DFT results

| Crystal | Space group | Case | Functional | Calculated E$_{gap}$ [eV] | experiment |
|---|---|---|---|---|---|
| CoRu$_{3}$ | C2/m | - | HSE12s | 0.00 | - |
| Al$_{4}$InNPAs$_{3}$ | Cm | in the Al$_{4}$GaNPAs$_{3}$ lattice | LC-ωPBE | 5.93 | - |
| CsGaGeSeS$_{3}$ | P1 | - | r²SCANh | 2.57 | - |
| cubic magnesium peroxide | - | (001) biaxial strain, ε$_{∥}$ = -1.5%, ε$_{⊥}$ = 0 | hybrid DFT (HSE06) | 6.44 | MgO2 (Pa-3): optical gap 4.41 eV (nanostructure, UV-Vis absorption) |
| ErFe2Si2 | I4/mmm | +1% biaxial strain in the (001) plane | DFT-PBEsol | 0.00 | - |
| ZnO | P63mc | -1% biaxial strain in the (11-20) plane | r²SCAN0 | 3.48 | unstrained ZnO (wurtzite, P63mc): band gap 3.4 eV (300 K) |
| CrCo$_{2}$Al | I4/mmm | - | hybrid DFT (HSE06) | 0.00 | CrCo2Al (L2_1, Fm-3m): band gap 0 eV (metallic, no gap) |
| SrTiV$_{2}$O$_{8}$ | P$\bar{3}$m1 | - | hybrid DFT (HSE06) | 3.83 | - |
| ZnInGaSe$_{2}$STe | P1 | - | hybrid DFT (HSE06) | 2.06 | - |
| WSe3 | Pm-3m | +2.4% biaxial strain in the (001) plane, other dimensions held | GFN1-xTB (tight binding) | 0.00 | - |
| Al$_{3}$P$_{2}$As | I$\bar{4}$m2 | +0.5% (110) biaxial strain | DFT (LDA) | 1.28 | - |
| MgSn$_{5}$ | Cmmm | - | AM05 | 0.00 | - |